Calculated properties

| Formula | Symmetry | Case | Method | Remark | Result | experiment |
|---|---|---|---|---|---|---|
| beta-KBiS2 | - | - | r²SCAN | - | lattice constant a 4.128 Å; lattice constant c 22.19 Å; density 4.750 g/cm³; mean distance to the nearest neighbour 2.939 Å; shortest distance between two atoms 2.854 Å | a = 4.129, c = 22.09 Å (293 K, diffraction) |
| CaAg2P2 | I4/mmm | - | PBE | - | lattice constant a 4.189 Å; lattice constant c 11.05 Å; density 5.441 g/cm³; mean distance to the nearest neighbour 2.606 Å; shortest distance between two atoms 2.276 Å | - |
| Ga4TeSe2S | P3m1 | P substituting for Te, 1 in 4 | PBE+D3(BJ) | - | lattice constant a 3.780 Å; lattice constant c 15.78 Å; mean distance from the doped site to its 3 nearest neighbours 2.320 Å; change in volume per atom -2.788 % | - |
| V6PtSi | Pm-3 | - | PBE | - | lattice constant a 4.760 Å | - |
| ZrTiSi2 | Pmn21 | -3% biaxial strain in the (001) plane, indexed on the ordered cell | PBE | - | lattice constant a 3.616 Å; lattice constant b 6.568 Å; lattice constant c 5.266 Å | - |
| ZrTiSi4 | F222 | - | PBE | - | lattice constant a 4.971 Å; lattice constant b 8.513 Å; lattice constant c 8.791 Å | - |
| In3P2Sb | P3m1 | - | PBE | - | lattice constant a 4.369 Å; lattice constant c 10.75 Å | - |
| MgZn3O4 | P3m1 | - | PBE | - | lattice constant a 3.293 Å; lattice constant c 21.04 Å | - |
| Ru4GeSi3 | R3 | Co atom occupying a Ru lattice site (next to 1 Ge, 6 Ru and 6 Si), 1/16 substitution | PBE | - | lattice constant a 6.700 Å; lattice constant c 8.325 Å; mean distance from the doped site to its 13 nearest neighbours 2.690 Å; change in volume per atom -0.847 % | - |
| GeHfO4 | P63mc | - | r²SCAN | - | lattice constant a 5.974 Å; lattice constant c 9.749 Å; density 3.474 g/cm³; mean distance to the nearest neighbour 1.766 Å; shortest distance between two atoms 1.735 Å | - |
| Ge9Si | R3m | In atom occupying a Ge lattice site (site 4 of 9), 1/36 substitution | LDA | - | lattice constant a 3.966 Å; lattice constant c 48.72 Å; mean distance from the doped site to its 4 nearest neighbours 2.529 Å; change in volume per atom 1.112 % | - |
| Mn3CuC | R-3m | - | PBEsol | - | lattice constant a 5.350 Å; lattice constant c 6.546 Å; density 7.381 g/cm³; mean distance to the nearest neighbour 2.047 Å; mean distance from C to its 6 nearest neighbours 1.891 Å | - |
| YAl3N4 | C2/m | - | PBE | - | lattice constant a 9.968 Å; lattice constant b 3.005 Å; lattice constant c 5.627 Å | - |
| InGa2N3 | P3m1 | Ge atom occupying an In lattice site (site 1 of 2), 1/6 substitution | LDA | - | lattice constant a 3.233 Å; lattice constant c 16.05 Å; mean distance from the doped site to its 4 nearest neighbours 1.851 Å; change in volume per atom -1.853 % | - |
| Ca2SeTe | R-3m | - | PBE | - | lattice constant a 4.363 Å; lattice constant c 21.47 Å; density 4.035 g/cm³; mean distance to the nearest neighbour 3.058 Å; shortest distance between two atoms 3.024 Å | - |
| ScHf5 | P-62m | - | PBEsol | - | lattice constant a 5.490 Å; lattice constant c 4.975 Å | - |
| WMo3S7Te | P3m1 | - | r2SCAN+D3(BJ) | - | lattice constant a 3.211 Å; lattice constant c 25.19 Å | - |
| Mg3ZnO4 | C2/m | - | PBEsol | - | lattice constant a 9.904 Å; lattice constant b 2.991 Å; lattice constant c 5.174 Å | - |
| FeTi2P2Cl2 | P1 | - | PBEsol | doubtful: a missing or small moment may come from starting with too little spin, or none | lattice constant a 3.263 Å; lattice constant b 5.766 Å; lattice constant c 6.578 Å | - |
| Ga2TeSe | P63mc | P atom occupying a Se lattice site, 1/8 substitution | PBE+D3(BJ) | - | lattice constant a 3.935 Å; lattice constant c 16.05 Å; mean distance from the doped site to its 3 nearest neighbours 2.374 Å; change in volume per atom -1.935 % | - |
| Ta3VO10 | Amm2 | Mo atom occupying a Ta lattice site (site 3 of 3), 1/9 substitution | r²SCAN | - | lattice constant a 6.991 Å; lattice constant b 7.210 Å; lattice constant c 9.194 Å; mean distance from the doped site to its 5 nearest neighbours 1.867 Å; change in volume per atom 1.898 % | - |
| InGaAl2N4 | Pm | - | PBEsol | - | lattice constant a 5.240 Å; lattice constant b 3.220 Å; lattice constant c 5.607 Å; density 5.170 g/cm³; mean distance to the nearest neighbour 1.923 Å; mean distance from Ga to its 4 nearest neighbours 1.985 Å | - |
| NiSi2 | Fm-3m | As substituting for Si, 1 in 16 | PBE | - | lattice constant a 5.478 Å; mean distance from the doped site to its 4 nearest neighbours 2.428 Å; change in volume per atom 1.857 % | - |
| TiPt3Si4 | Pm | Ga atom occupying a Si lattice site (site 2 of 4), 1/16 substitution | r²SCAN | - | lattice constant a 5.554 Å; lattice constant b 3.572 Å; lattice constant c 6.196 Å; mean distance from the doped site to its 8 nearest neighbours 2.664 Å; change in volume per atom 0.521 % | - |